DFT (PBE) gives the (110) surface of anatase-type SnO2 in I41/amd (4.3 Å film) an ionization energy of 6.12 eV. Measurements on SnO2 (rutile, P42/mnm) find an ionisation energy of 8.5 eV.

DFT (r2SCAN) predicts that an atomically thin sheet of tungstenite (tungsten(IV) sulfide) in P6$_3$/mmc, no. 194 (5-layer slab) has an ionization energy of 5.33 eV. Measurements on WS2 (R3m) find an ionisation energy of 5.74 eV (film, 1 layer).

hybrid DFT (HSE06) predicts that the (100) face of BiBaO$_2$Cl in Cmcm, no. 63 (11.6 Å thick) has a calculated band gap of 3.05 eV. Measurements on bulk BiBaO2Cl (Cmcm) find a band gap of 3.71 eV (powder, UV-vis diffuse reflectance).

DFT (PBEsol) gives a neutral Al vacancy (site 3 of 3) in GaAl5 in C2/m (36-atom cell) a mean outward shift of the defect site's first shell of neighbours of -0.047 Å and a largest shift of a host atom of 0.091 Å.

DFT (r2SCAN) predicts that the (110) face of α-caesium chloride (11.5 Å thick) has an electron affinity of 0.45 eV.

DFT (PBEsol) gives the neutral vacancy (Va$_\text{Si}$) in elemental silicon-II (32-atom host supercell) a mean outward shift of the defect site's first shell of neighbours of 0.042 Å and a largest shift of a host atom of 0.112 Å.

SCAN predicts that a Ga-for-Cu substitution (Ga$_\text{Cu}$) in ZnCuSe$_2$ in R3m, no. 160 (1 out of 7) has a density of states within about 0.4 eV of the Fermi level of 0.426 states/eV per atom.

optB86b-vdW gives a neutral vacant Pt site (Va$_\text{Pt}$) (11-fold site) in Pd$_3$Pt$_2$Ti$_3$Si$_8$ in Pm, no. 6 (pure-element reservoirs, 32-atom supercell) (remark: doubtful: it includes the strain energy of another functional's geometry) a defect formation energy of 2.12 eV.

PET-OMat-S (machine-learned potential) predicts that an In-for-Al substitution (In$_\text{Al}$) in ScAlO$_3$ (scandium orthoaluminate) in R3c, no. 161 (1 out of 8) has a substitution energy of 4.42 eV.

DFT (PBE) gives NiFe$_4$ in I4/mmm, no. 139 a lattice constant a of 2.867 Å, a lattice constant c of 14.21 Å, a density of 8.024 g/cm³, a mean distance to the nearest neighbour of 2.474 Å and a shortest distance between two atoms of 2.473 Å.

DFT (PBE) gives the (111) surface of Au3Cu in Pm-3m (6.9 Å film) (remark: doubtful: it includes the strain energy of another functional's geometry) a surface energy of 0.79 J/m2.

EAM (force field) gives the (100) face of W$_2$Ti in Fmmm, no. 69 (7.9 Å thick) a surface energy of 2.46 J/m2.